Calculated properties

Calculations on a thin (100)-oriented layer of hafnium oxide (HfO2) (ca. 10 Å thick) with HSE06@PBE yield a calculated smallest direct gap of 5.981 eV.
Calculations on the (010) surface of InGaAl2N4 (Cm) (4.8 Å film) with PBE0@PBE yield a calculated smallest direct gap of 2.947 eV.
In the lab, GaP0.25As0.75 (alloy, F-43m) shows a band gap of 1.72 eV (film, photoluminescence). With HSE06@PBE, we obtain for a (010) slab of ordered GaP0.25As0.75 (Cm) (slab thickness = 4.0 Å) a calculated smallest direct gap of 2.468 eV.
In experiments on bulk O2Ti (rutile, P42/mnm), the smallest direct gap is 3.2 eV. Calculations on a (100) slab of rutile O2Ti (P4_2/mnm) (slab thickness = 4.6 Å) with PBEsol yield a calculated smallest direct gap of 3.315 eV.
Calculations on a (001) slab of ordered Zr0.5Hf0.5O2 (P2/c) (slab thickness = 7.9 Å) with HSE06@PBE yield a calculated smallest direct gap of 5.436 eV.
Experiment gives bulk SiO2 (P42/mnm) an optical gap of 8.75 eV (single crystal, 290 K, optical absorption threshold). With r2SCAN, we obtain for the (0001) surface of alpha-quartz SiO2 (P3221) (7.3 Å film) a calculated smallest direct gap of 4.364 eV.
Experimentally, bulk SnO2 (P42/mnm) has a band gap of 3.3 eV (powder, diffuse-reflectance absorption edge). With HSE06@PBE, we obtain for the (100) surface of rutile SnO2 (P42/mnm) (9.7 Å film) a calculated smallest direct gap of 2.921 eV.
As measured, AgGaSe2 (I-42d) has a band gap of 1.77 eV (optical transmission edge). Calculations on chalcopyrite AgGaSe2 (I-42d) with PBEsol yield a calculated smallest direct gap of 0.234 eV.
Calculations on a (100) slab of magnesium titanium oxide (Mg2Ti3O8) (C2/m) (slab thickness = 4.9 Å) with PBE yield a calculated smallest direct gap of 2.842 eV.
With PBEsol, we obtain for a (010) slab of sodium lead oxide (Na2PbO2) (P2_12_12_1) (slab thickness = 10.1 Å) a calculated smallest direct gap of 2.251 eV.
Calculations on a (0001) film of Si3N4 (about 7 Å thick) with PBEsol yield a calculated smallest direct gap of 1.924 eV.
In experiments on bulk As2MgSi (I-42d), the band gap is 1.83 eV. Calculations on a (110) slab of chalcopyrite As2MgSi (slab thickness = 12.6 Å) with WC yield a calculated smallest direct gap of 0.990 eV.